DFT results

A Mn atom occupying a Fe lattice site in hexagonal Sc6FeTe2 (P-62m) (25% Mn) was studied in PBEsol+DMFT, where its largest paramagnetic-state d-shell local moment at long times equals 0.516 μ_B and its largest unscreened (instantaneous) d-shell local moment equals 2.131 μ_B.
Within HSE06+D3(BJ), a sheet of TiSnTaS6 (Cm) (2 layers) is found to have a calculated band-gap energy of 0.0 eV.
A Ti atom occupying an Al lattice site in 2H-copper(I) aluminate (1 in 18) was studied in r2SCAN, where its total spin moment ms of the cell equals 1 μ_B and its maximum site-projected spin moment equals 0.731 μ_B.
Se substituting for O in 2H-ScCuO2 (P63/mmc) (1 in 16) was studied in r2SCAN, where its unit-cell edge length a equals 3.253 Å, its unit-cell parameter c equals 11.35 Å, its d_avg (doped site to nearest atom) equals 2.259 Å and its relative change in volume per atom equals 1.983 %.
the (010) monoclinic GaAlSSe2 surface (Cc) (23.0 Å film) was studied in r2SCAN, where its electron affinity χ equals 3.7 eV.
Sb substituting for Te (site 3 of 5) in triclinic IrTe2 (P-1) (1 in 30) was studied in HSE06 (remark: doubtful: it includes the strain energy of another functional's geometry), where its substitutional energy equals 0.3 eV.
Within LDA, the (101) surface of VMo2B2 (P4/mbm) (8.2 Å film) is found to have a vacuum work function of 4.4 eV.
Within r2SCAN+rVV10+SOC, a Ta atom occupying a Sn lattice site in fluorite-type PtSn2 (1 in 16) is found to have a density of states N(E) averaged over approximately EF ± 0.4 eV of 0.346 states/eV per atom.
Within DD-RSH-CAM, rhombohedral NiO (nickel monoxide) (R-3m) is found to have a calculated widest DOS gap near the Fermi level EF of 4.698 eV, a calculated electronic gap between occupied and empty levels of 4.698 eV and a maximum site-projected spin moment of 1.756 μ_B. As measured, it has a band gap of 4.0 eV (powder, O K-edge x-ray emission and absorption) and an ordered moment of 2 μB (rhombohedral, for Ni, neutron diffraction).
rhombohedral Ca4RhAu3 (R-3m) was studied in HISS, where its density of states N(E) averaged over approximately EF ± 0.4 eV equals 0.375 states/eV per atom.
monoclinic Mn3FeP2 (Pm) was studied in r2SCAN (remark: doubtful), where its density of states N(E) averaged over approximately EF ± 0.4 eV equals 0.541 states/eV per atom and its maximum site-projected spin moment equals 3.559 μ_B.
hexagonal Ca5MgSe6 (P-62m) was studied in MS1, where its direction-averaged hole mass mh (harmonic mean) equals 0.494 m₀.
trigonal PdPt2NiGe2 (P3m1) was studied in MACE-MPA-0 (machine-learned potential) (remark: without LO-TO splitting), where its highest Γ-point phonon frequency equals 229 cm^-1.
Within HSE06, a neutral missing Al atom (site 2 of 5) in monoclinic InAl7N8 (Cm) (32-atom cell) is found to have a calculated electronic gap between occupied and empty levels of 1.440 eV, a total spin moment ms of the cell of 3 μ_B and a maximum site-projected spin moment of 0.646 μ_B.
Sc5AuCu4 (P4/mmm) was studied in LDA, where its density of states N(E) averaged over approximately EF ± 0.2 eV equals 0.749 states/eV per atom.
A neutral missing Si atom (next to 2 Ge and 2 Si) in tetragonal Ge3Si5 (P-4m2) (32-atom cell) was studied in LDA, where its calculated electronic gap between occupied and empty levels equals 0.000 eV.
Within PBEsol, Zr6Mn7 (R-3m) is found to have an elastic modulus C33 of 248.3 GPa, an elastic modulus C44 of 33.60 GPa, a Poisson's ratio (Voigt–Reuss–Hill average) of 0.421, an aggregate compressional wave velocity VP of 5.199 km s⁻¹, a transverse acoustic velocity vT in polycrystalline form of 1.922 km s⁻¹ and an elastic Debye temperature θD of 262.4 K.
the (110) tetragonal Co4NiAl5 surface (P4/mmm) (4.0 Å film) was studied in r2SCAN, where its calculated band-gap energy equals 0.0 eV.
Within PBEsol, Nb substituting for Sc (site 2 of 2) in Sc8GeAs5 (I-4) (1 in 16) is found to have a substitutional energy of 1.1 eV.
PtPdTe3S (P3m1) was studied in HISS+SOC (remark: doubtful: the average over energy may be far from the value at the Fermi level itself, and can even change the other way), where its density of states N(E) averaged over approximately EF ± 0.2 eV equals 0.363 states/eV per atom.
rhombohedral In6ReSe7 (R3) (close pair) was studied in r2SCAN+rVV10, where its total spin moment ms of the cell equals 4 μ_B.
monoclinic HfSnS3Te (Cm) was studied in rev-vdW-DF2, where its density of states N(E) averaged over approximately EF ± 0.4 eV equals 0.112 states/eV per atom.
Within HSE06, a neutral vanadium-on-Mo antisite in trigonal V5Mo (P-3m1) (36-atom cell, V-rich) (remark: doubtful: it includes the strain energy of another functional's geometry) is found to have a formation energy E_f of 0.0 eV.
Within MACE-MPA-0 (machine-learned potential), orthorhombic Rh6CuAg7 (Amm2) is found to have an isotropic shear modulus μ (Hill approximation) of 47.61 GPa, a Young's modulus (Voigt–Reuss–Hill average) of 126.0 GPa, a maximum zone-centre vibrational frequency of the computational cell of 175.8 cm^-1, a mixing energy relative to Rh3Cu4 and Rh3Ag4 in the I4/mmm structure of 14.04 meV/atom, a Poisson's ratio (Voigt–Reuss–Hill average) of 0.323 and an aggregate compressional wave velocity VP of 4.125 km s⁻¹.